Calculated properties

compound & space group & case & method & result & measured \\
\hline
stannite-type SnZnCu$_2$Se$_4$ & - & Zr$_\text{Cu}$, 1/10 substitution & r2SCAN meta-GGA & unit-cell edge length a 5.745 Å; unit-cell edge length c 11.58 Å; ⟨d$_{NN}$⟩ (dopant site, 4-fold coordination) 2.569 Å; relative change in volume per atom 3.438 % & - \\
Al$_3$PAsSb & P1 & - & r2SCAN meta-GGA & unit-cell edge length a 4.081 Å; b 7.085 Å; unit-cell edge length c 10.81 Å & - \\
In$_2$PdHf & P4/mmm & - & r2SCAN meta-GGA & unit-cell edge length a 3.176 Å; unit-cell edge length c 7.682 Å & - \\
Sn$_4$GeSe$_{10}$ & P$\bar{3}$m1 & Sb$_\text{Sn}$ (site 2 of 2), 1/12 substitution & r²SCAN+D3(BJ) & unit-cell edge length a 3.783 Å; unit-cell edge length c 31.06 Å; ⟨d$_{NN}$⟩ (dopant site, 6-fold coordination) 2.744 Å; relative change in volume per atom 0.243 % & - \\
M′-TaSmO$_4$ & - & - & DFT (PBEsol) & unit-cell edge length a 5.182 Å; b 5.515 Å; unit-cell edge length c 5.354 Å & a = 5.207, b = 5.554, c = 5.395 Å (X-ray diffraction, on the paper's own axes) \\
NiPt$_3$Co$_3$ & R3m & Pd$_\text{Pt}$ (next to 3 Ni and 9 Pt), x_Pd = 8.33% & DFT (PBEsol) & unit-cell edge length a 2.644 Å; unit-cell edge length c 44.17 Å; ⟨d$_{NN}$⟩ (dopant site, 12-fold coordination) 2.694 Å; relative change in volume per atom -0.246 % & - \\
BaSi$_2$ & Pnma & Ir$_\text{Si}$ (site 2 of 3), 1/16 substitution & DFT (PBEsol) & unit-cell edge length a 8.650 Å; b 6.658 Å; unit-cell edge length c 11.49 Å; ⟨d$_{NN}$⟩ (dopant site, 3-fold coordination) 2.450 Å; relative change in volume per atom -0.505 % & - \\
TaSe2 & R-3m & - & r²SCAN+D3(BJ) & unit-cell edge length a 3.479 Å; unit-cell edge length c 19.22 Å; ρ 8.381 g cm⁻³; average nearest-neighbor distance 2.590 Å; average layer-to-layer distance 6.406 Å & a = 3.428, c = 19.1 Å (3R, phase reported at Ta excess x 0.03-0.25), density = 8.593 g/cm³ (CdCl2 type, powder, X-ray density) \\
Ga$_5$Co$_2$Sr & Immm & - & DFT (PBEsol) & unit-cell edge length a 3.964 Å; b 6.853 Å; unit-cell edge length c 9.940 Å & - \\
RbC$_2$N$_2$I$_3$ & Pmmn & - & r2SCAN meta-GGA & unit-cell edge length a 6.951 Å; b 16.18 Å; unit-cell edge length c 4.455 Å & - \\
NaTlO2 & I41/amd & - & r2SCAN meta-GGA & unit-cell edge length a 4.805 Å; unit-cell edge length c 9.303 Å & - \\
CoBaP$_2$O$_7$ & P$\bar{1}$ & - & r2SCAN meta-GGA & unit-cell edge length a 5.320 Å; b 7.350 Å; unit-cell edge length c 7.596 Å & a = 5.323 Å (diffraction, on the paper's own axes) \\